Simulation summary

At the v2-sregTM level, the (100) Rh2HfY2 surface (P4/mbm) (film 13.9 angstroms in thickness) shows a DOS within ~0.2 eV of E_F of 0.998 states/eV per atom.
At the BEEF-vdW level, the (11-20) surface of VCo2NiSi5 (P3m1) (7.5 Å film) shows a DOS within ~0.2 eV of E_F of 0.506 states/eV per atom.
According to r2SCAN+SOC, the (100) ZnCaBa surface (I4mm) (film 13.5 angstroms in thickness) has a DOS within ~0.2 eV of E_F of 0.990 states/eV per atom.
At the r2SCAN level, the (10-11) W6V7 surface (R-3m) (film 4.2 angstroms in thickness) shows a DOS within ~0.2 eV of E_F of 1.393 states/eV per atom.
According to PBEsol, a (001) film of Ni2Pt (approximately 11 Å thick, with Co on the outermost Ni sites) has a DOS within ~0.2 eV of E_F of 1.424 states/eV per atom, a spin polarization P close to the Fermi level of -64.32 % and a largest atomic spin magnetic moment of 2.044 μB.
At the PBEsol level, the (001) Al3Cr2 surface (P4132) (film 8.1 angstroms in thickness) (remark: doubtful) shows a DOS within ~0.2 eV of E_F of 0.769 states/eV per atom and a largest atomic spin magnetic moment of 1.885 μB.
According to PBEsol, the (110) surface of HfRuCoAl (F-43m) (8.6 Å film) has a DOS within ~0.2 eV of E_F of 0.570 states/eV per atom.
According to r2SCAN, the (11-20) Cu2Ag5 surface (R-3m) (film 5.6 angstroms in thickness) has a DOS within ~0.2 eV of E_F of 0.328 states/eV per atom.
According to r2SCAN+SOC, the (100) InCu surface (I4/m) (film 4.7 angstroms in thickness) has a DOS within ~0.2 eV of E_F of 0.407 states/eV per atom.
At the HSE06 level, the (110) W3Ti surface (Fm-3m) (film 8.9 angstroms in thickness) shows a DOS within ~0.2 eV of E_F of 0.704 states/eV per atom.
According to HISS, the (10-10) In2Rh3Mg surface (P-3m1) (film 7.7 angstroms in thickness) has a DOS within ~0.2 eV of E_F of 0.248 states/eV per atom.
According to LDA, epsilon-HFeO2 (Pmn21) has a DOS within ~0.2 eV of E_F of 0.977 states/eV per atom, a spin polarization P close to the Fermi level of -54.30 % and a largest atomic spin magnetic moment of 2.388 μB. Experiment gives HFeO2 (Pnma) an ordered moment of 4.45 μB (powder, for Fe, neutron diffraction).
At the r2SCAN+D3(BJ)-ATM+SOC level, ScHf3C2S2 (P3m1) shows a DOS within ~0.2 eV of E_F of 0.310 states/eV per atom.
According to HSE06, the (11-20) surface of MgSc2Pd4Sn (R-3m) (6.8 Å film) has a DOS within ~0.2 eV of E_F of 0.385 states/eV per atom.
According to r2SCAN, a (11-20) film of Zr3C (about 8 Å thick, with Ta for the outermost Zr) has a DOS within ~0.2 eV of E_F of 1.072 states/eV per atom.
According to MS-B86bl, SnRuMg2 (P63/mmc) has a DOS within ~0.2 eV of E_F of 0.595 states/eV per atom.
According to r2SCAN, NaBa2RuO6 (Fm-3m) has a DOS within ~0.2 eV of E_F of 0.458 states/eV per atom, a spin polarization P close to the Fermi level of 94.51 % and a largest atomic spin magnetic moment of 0.611 μB.
At the HSEsol level, a (110) film of PdCuZnAl (about 11 Å thick, with Sn for the outermost Al) shows a DOS within ~0.2 eV of E_F of 0.231 states/eV per atom.
At the optPBE-vdW level, the (0001) surface of Ba3MnN3 (P63/m) (10.9 Å film) shows a DOS within ~0.2 eV of E_F of 0.474 states/eV per atom, a spin polarization P close to the Fermi level of 77.56 % and a largest atomic spin magnetic moment of 1.126 μB.
At the PBEsol level, the (110) surface of Ni5Ge (Cmme) (8.1 Å film) shows a DOS within ~0.2 eV of E_F of 1.460 states/eV per atom, a spin polarization P close to the Fermi level of -42.54 % and a largest atomic spin magnetic moment of 0.374 μB.
At the HSE06 level, the (110) AgRuZrSc surface (P4mm) (film 4.5 angstroms in thickness) shows a DOS within ~0.2 eV of E_F of 0.524 states/eV per atom.
At the HSE06 level, the (10-10) Co3FeY2 surface (P63/mmc) (film 13.2 angstroms in thickness) (remark: doubtful: the cells may be in different spin or electronic states, so their differences needn't come from the stated change) shows a DOS within ~0.2 eV of E_F of 0.339 states/eV per atom, a spin polarization P close to the Fermi level of 24.99 % and a largest atomic spin magnetic moment of 2.976 μB.
According to HSE06, MnFe3Co (Cm) has a DOS within ~0.2 eV of E_F of 0.240 states/eV per atom, a spin polarization P close to the Fermi level of -19.07 % and a largest atomic spin magnetic moment of 3.608 μB.
At the PBEsol level, a (10-10) film of AlMn2O6 (film thickness ~8 Å, plane indexed on the ordered lattice, Zn replacing the outermost Mn atoms) shows a DOS within ~0.2 eV of E_F of 0.351 states/eV per atom and a largest atomic spin magnetic moment of 1.646 μB.
At the PBEsol level, the (10-11) surface of ThCd2 (P6/mmm) (15.9 Å film) (remark: doubtful) shows a DOS within ~0.2 eV of E_F of 0.701 states/eV per atom.
At the r2SCAN level, the (001) Zn4Pd2Ba3 surface (C2/m) (film 8.8 angstroms in thickness) (remark: doubtful) shows a DOS within ~0.2 eV of E_F of 0.706 states/eV per atom.
According to PBEsol, a (100) film of MoZrHf (approximately 8 Å thick, with Nb on the outermost Zr sites) has a DOS within ~0.2 eV of E_F of 1.239 states/eV per atom.
According to MS-B86bl, the (110) surface of LaYNi2Ge4 (Amm2) (4.4 Å film) has a DOS within ~0.2 eV of E_F of 0.590 states/eV per atom.
At the PBEsol level, the (110) MoWNb2 surface (Fm-3m) (film 4.5 angstroms in thickness) shows a DOS within ~0.2 eV of E_F of 1.496 states/eV per atom.
At the HSE06 level, the (010) MnIr2Te6 surface (C2/m) (film 7.9 angstroms in thickness) shows a DOS within ~0.2 eV of E_F of 0.350 states/eV per atom, a spin polarization P close to the Fermi level of 24.11 % and a largest atomic spin magnetic moment of 4.406 μB.
According to r2SCAN, a sheet of Sn3NbS8 (P2/m) (1 layer thick) (remark: doubtful: the cells may differ in a second way, such as a distortion that only some of them made, so their differences needn't come from the stated change) has a DOS within ~0.2 eV of E_F of 0.165 states/eV per atom.
At the LDA level, the (11-20) CoNbGe surface (P63mc) (film 6.0 angstroms in thickness) shows a DOS within ~0.2 eV of E_F of 1.027 states/eV per atom, a spin polarization P close to the Fermi level of -18.04 % and a largest atomic spin magnetic moment of 0.812 μB.